Computed values

Formula; Space group; System; Functional; Result; experiment
Al3PSb2; P3m1; at 3 GPa; r2SCAN0; computed minimum direct band gap 2.031 eV; -
AlBrO4Sb2; P4/mmm, tetragonal; -; M11; "computed minimum direct band gap 7.273 eV; median of the energy distribution of optical transitions 11.79 eV"; -
ordered Cs0.6Li0.4I; Imm2, orthorhombic; -; HSE06; computed minimum direct band gap 4.672 eV; -
Sb2Te5; Fdd2, orthorhombic; -; HSE06; computed minimum direct band gap 1.312 eV; -
wolframite-type GaO4Ta; -; +1.2% biaxial strain in the (001) plane; LDA; computed minimum direct band gap 3.610 eV; -
wurtzite OZn; -; -2% biaxial strain in the (10-10) plane; r²SCAN; computed minimum direct band gap 1.235 eV; unstrained OZn (P63mc): band gap = 3.37 eV (powder, 10 K, photoluminescence)
ordered K0.5Na0.5ZnSb; P-3m1, trigonal; -; PBEsol; computed minimum direct band gap 0.645 eV; -
BrCaNSr; P6_3mc, hexagonal; on the lattice of SrCaNI; r²SCAN; computed minimum direct band gap 2.415 eV; -
Sn2Ge3S2Te3; Cm; -; DD-r2SCANH; computed minimum direct band gap 0.825 eV; -
GeGaAsSe; P3m1; -; r2SCANh; computed minimum direct band gap 1.262 eV; -
Al5As5GaSb; P3m1, trigonal; -1.5% biaxial strain in the (0001) plane; HSE06; "computed minimum direct band gap 1.019 eV; strain energy per atom 5.589 meV/atom; half-trace of the in-plane stress tensor (compression negative) -2.552 GPa"; -
AsAuO2; P2_1/m, monoclinic; -1.6% biaxial strain in the (001) plane; DD-RSH-CAM; computed minimum direct band gap 3.126 eV; -
ordered In0.25Al0.75Sb; Pmm2, orthorhombic; -; PBEsol+D3(BJ); computed minimum direct band gap 1.137 eV; -
BaN2Zr; P4/nmm, tetragonal; at 16 GPa; HSE06; computed minimum direct band gap 1.882 eV; BaN2Zr (P4/nmm) at ambient pressure: smallest direct gap = 1.99 eV (298 K, diffuse reflectance)
wurtzite InSb; -; +0.75% uniaxial strain along [0001]; HSE06; "computed minimum direct band gap 0.290 eV; strain energy per atom 0.484 meV/atom; uniaxial stress (+ tensile, − compressive) 0.654 GPa"; unstrained InSb (zincblende, F-43m): band gap = 0.18 eV (298 K)
ZrSiO4; I-4m2; -; HSE06; computed minimum direct band gap 4.944 eV; -